We ran r2SCAN on the (101) surface of Ba4Cu3Mn2O4S4 (Ibam) and found that its E_surf is 0.67 J m-2.

We ran r2SCAN+rVV10 on the (11-26) surface of MgHg4Te5 (R3m) and found that its E_surf is 0.38 J m-2.

When triclinic Gd2Mo4O15 (P-1, #2) is calculated with derived from Berry phases for the Born charges (r2SCAN+U), the maximum principal value of the molybdenum Born effective charge tensor is 8.48 e.

We ran strained cells' levels (r2SCAN, without spin-orbit coupling) on rhombohedral diarsenic tritelluride and found that its deformation potential constant E_1 for electrons is 3.1 eV.

When CdZnTe2 (I-42d) is calculated with strained cells' levels (r2SCAN, without spin-orbit coupling), the deformation potential E_def of the valence band is 1.9 eV.

When rhombohedral BiSbTe3 (R3m, #160) is calculated with derived from perturbation theory for the dielectric response (r2SCAN), the greatest of the three principal refractive indices is 5.81 and the average Born effective charge of Sb is 6.66 e.

When trigonal FeZrCl6 (P-31c, #163) is calculated with r2SCAN+U+rVV10 (remark: the magnetic order is undecided), the maximum on-site magnetic moment is 3.61 μ_B, the μ_0M_s is 0.00 T and the energy of the lowest non-ferromagnetic order relative to the ferromagnetic state is 0.0 meV per magnetic atom.

We ran r2SCAN, for the best-conducting or the mean polarisation on 2H-silver nickel oxide (P63/mmc, #194) (remark: above a zero of ε1 at 1.22 eV that is too damped to count) and found that its lowest plasmon energy ħω_p (highest-conductivity or averaged polarization) is 7.95 eV.

When V2O5 (Pmmn) is measured, the formation enthalpy is -1600 kJ/mol (298 K). We ran HSEsol on tetragonal divanadium pentoxide (V2O5) (P4/n, #85) and found that its formation energy from the elements is -2.39 eV atom⁻¹.

We ran Meep, on r2SCAN on cubic MnFeCo2 (Fm-3m, #225) and found that its wire-grid polarisation extinction ratio for 193 nm light is 9.6 dB and its transmittance of the wire-grid polariser at a wavelength of 193 nm is 25 %.

When tetragonal germanium disulphide (GeS2) (I-42d, #122) is calculated with HSE06 with spin-orbit coupling, the E_inv (HSE06, negative for inverted bands) is 3.60 eV, the SOC-included electronic gap at the HSE06 level is 3.38 eV and the topological gap (HSE06) is 0.00 eV.

We ran r2SCAN on a (02-21)-oriented surface of rhombohedral Hf2AuAl3 (R-3m, #166) and found that its E_surf is 1.80 J m-2.

We ran r2SCAN+rVV10 on tetragonal ZrBi2 (I4/mmm, #139) and found that its formation energy from the elements is -0.30 eV atom⁻¹.

We ran r2SCAN with the coupling to phonons on Y2MgNi2 (P4/mbm) (spin-orbit: if heavy) and found that its r2SCAN electronic specific heat coefficient γ, including any spin-orbit correction is 11.22 mJ/(mol K²).

When Hg0.2Cd0.8Te (alloy, F-43m) is measured, the band gap is 1.05 eV (300 K, optical transmission). When tetragonal ordered Hg0.2Cd0.8Te (I-4, #82) is calculated with r2SCANh, the theoretical smallest valence-to-conduction band separation at the same k-point is 1.30 eV, the theoretical E_g^SOC is 1.02 eV, the density is 6.10 g cm⁻³ and the energy relative to the most stable decomposition products is 4 meV atom⁻¹.

We ran HSE06 on MnGa2S4 (I-4) and found that its Λ at κ_cum/κ_L = 0.5 (HSE06 phonon BTE, 300 K) is 128.6 nm and its four-phonon scattering fraction for heat-carrying phonons at 300 K (BTE, HSE06) is 10.1 %.